DFT results

Within PBEsol, sodium barium tantalum oxide (NaBa$_2$TaO$_5$) [Immm] is found to have a lowest optical phonon at the zone centre (negative if imaginary) of -112.6 cm⁻¹, a mean electronic relative permittivity of 4.186 and a long-wavelength refractive index (mean over directions) of 2.046.
Y$_2$SbAs [P4/mmm] was studied in LDA, where its shear modulus (Hill average) equals 47.50 GPa, its Young's modulus (Hill average) equals 118.2 GPa, its highest zone-centre vibration of the computed cell equals 213.3 cm⁻¹, its energy of mixing from YSb and YAs in the Fm-3m structure equals 58.05 meV/atom, its Poisson's ratio (Hill average) equals 0.244 and its longitudinal speed of sound in a polycrystal equals 4.809 km/s.
Within PET-OMat-S (machine-learned potential), rubidium platinum selenide (Rb$_2$PtSe$_2$) [Immm] ((100) biaxial strain, ε = +3.6%) is found to have a lowest optical phonon at the zone centre (negative if imaginary) of 35.80 cm⁻¹.
K$_2$Ba$_2$AsP [P$\bar{4}$m2] was studied in r2SCAN, where its theoretical smallest direct gap equals 1.361 eV.
Within PBEsol, TiVCo$_2$Bi$_2$ intermetallic [P$\bar{4}$m2] is found to have a density of states within about 0.2 eV of the Fermi level of 0.716 states/eV per atom, a spin polarisation near the Fermi level of 91.63 %, a shear modulus (Hill average) of 46.57 GPa, a Young's modulus (Hill average) of 125.4 GPa, an elastic constant C11 of 194.8 GPa and an elastic constant C12 of 126.4 GPa.
Ni2Ga2Al [P-3m1] (+1% biaxial strain in the (0001) plane) was studied in optB86b-vdW, where its volume equals 14 Å³ per atom.
barium scandium bismuth oxide (Ba$_2$ScBiO$_6$) [Fm$\bar{3}$m] was studied in r2SCAN, where its volume equals 15 Å³ per atom.
zinc cadmium aluminum bromide (ZnCdAl$_2$Br$_8$) [P1] was studied in r2SCAN+D3(BJ) (remark: doubtful), where its hole mass (harmonic mean over directions) equals 2.791 m_e.
hafnium zinc nitride (Hf$_2$ZnN) [P6$_3$/mmc] (at 4.5 GPa) was studied in PET-OMat-S (machine-learned potential), where its volume equals 15 Å³ per atom.
yttrium nickel telluride (Y$_2$Ni$_2$Te) [P$\bar{6}$m2] ((0001) biaxial strain, ε = -1%) was studied in v2-sregTM, where its density of states within about 0.2 eV of the Fermi level equals 1.145 states/eV per atom.
Measurements on MgGeN2 (Pna21) find a band gap of 4.28 eV (film, optical transmittance). Within HSE06, magnesium germanium nitride [R$\bar{3}$m] (ε$_{biax}$ = +3% in the (10$\bar{1}$0) plane, all other strains zero) is found to have a theoretical smallest direct gap of 3.766 eV.
Within PET-OMAD-S (machine-learned potential), Al4LaY [F-43m] (remark: without LO-TO splitting) is found to have a highest zone-center phonon of 339 cm⁻¹.
Within PBEsol, HfRu$_2$In intermetallic [P4/mmm] is found to have a formation energy of -0.4 eV per atom.
calcium silver chloride (CaAgCl$_3$) [P$\bar{3}$1m] was studied in PBEsol, where its static dielectric constant equals 7.
titanium tin sulfide (Ti$_2$Sn$_3$S$_{10}$) [P$\bar{3}$m1] (at the lattice parameters of Hf$_2$Sn$_3$S$_{10}$) was studied in HSE06+D3(BJ), where its theoretical smallest direct gap equals 1.282 eV.
Hf3Co2In3 [P-62m] was studied in r2SCAN, where its formation energy equals -0.3 eV per atom.
cadmium zinc telluride (Cd$_3$ZnTe$_4$) [Amm2] (+1.5% strain applied along the [100] axis) was studied in PBEsol (remark: without LO-TO splitting), where its highest zone-center phonon equals 166 cm⁻¹.
nickel selenide [Fm$\bar{3}$m] was studied in BLYP, where its density of states within about 0.4 eV of the Fermi level equals 0.875 states/eV per atom and its highest zone-centre vibration of the computed cell equals 154.1 cm⁻¹.
Ta3Ir [Pm-3n] was studied in MACE-MPA-0 (machine-learned potential) (remark: without LO-TO splitting), where its highest zone-center phonon equals 205 cm⁻¹.
Experimentally, CdSe (P63mc) has a volume of 28.05 Å³/atom (diffraction). CdSe [R-3m] was studied in rVV10, where its volume equals 30 Å³ per atom.
calcium indium lead bromide (CaIn$_2$PbBr$_6$) [R3] (+3% strain applied along the [0001] axis) was studied in r2SCAN, where its mean transverse strain equals -0.912 %.
In the lab, BaWO4 (I41/a) shows a = 5.614, c = 12.715 Å (tetragonal) and a density of 6.4 g/cm³ (tetragonal). Within r2SCAN, tetragonal barium tungstate is found to have a lattice constant a of 5.644 Å, a lattice constant c of 12.68 Å, a density of 6.332 g/cm³, a mean distance to the nearest neighbour of 1.944 Å and a mean distance from Ba to its 8 nearest neighbours of 2.768 Å.
Measurements on AgBiO3 (R-3) find a volume of 14.81 Å³/atom (diffraction). Within HISS+SOC, silver bismuthate [C2/m] is found to have a volume of 15 Å³ per atom.
CuAgHgSiTe$_4$ [I$\bar{4}$] was studied in r2SCAN, where its highest zone-centre vibration of the computed cell equals 342.4 cm⁻¹ and its energy of mixing from Cu2HgSiTe4 and Ag2HgSiTe4 in the I-42m structure equals 0.252 meV/atom.
Hf$_4$Nb$_4$ZnIn intermetallic [Cmmm] was studied in r2SCAN, where its bulk modulus equals 129 GPa.
indium aluminum antimonide (In$_3$Al$_2$Sb$_5$) [R3m] was studied in HSE06, where its volume equals 33 Å³ per atom.
Within HSEsol, Fe2Pd3Zn [P4/mmm] (remark: without LO-TO splitting) is found to have a highest zone-center phonon of 247 cm⁻¹.
MgZn5O6 [P3m1] was studied in PBEsol (remark: without LO-TO splitting), where its highest zone-center phonon equals 597 cm⁻¹.
SbRhF$_6$ [R$\bar{3}$] was studied in PBEsol, where its hole mass (harmonic mean over directions) equals 3.717 m_e, its shear modulus (Hill average) equals 17.80 GPa, its Young's modulus (Hill average) equals 38.80 GPa, its elastic constant C11 equals 33.17 GPa and its elastic constant C12 equals -7.74 GPa.
When unstrained AgAlS2 (P3m1) is measured, the volume is 18.14 Å³/atom (diffraction). Within HSE06, silver aluminum sulfide [P3m1] ((11$\bar{2}$0) biaxial strain, ε = -2.4%) is found to have a volume of 18 Å³ per atom.
scandium gallium aluminum nitride (ScGaAl$_2$N$_4$) [Pmm2] was studied in PBEsol, where its static dielectric constant equals 10.
Within PET-OMat-S (machine-learned potential), Hg$_3$CdSe$_2$Te$_2$ [Pmm2] is found to have a shear modulus (Hill average) of 13.73 GPa, a Young's modulus (Hill average) of 36.62 GPa, a Poisson's ratio (Hill average) of 0.333, a longitudinal speed of sound in a polycrystal of 2.810 km/s, a transverse speed of sound in a polycrystal of 1.405 km/s and an elastic Debye temperature of 145.4 K.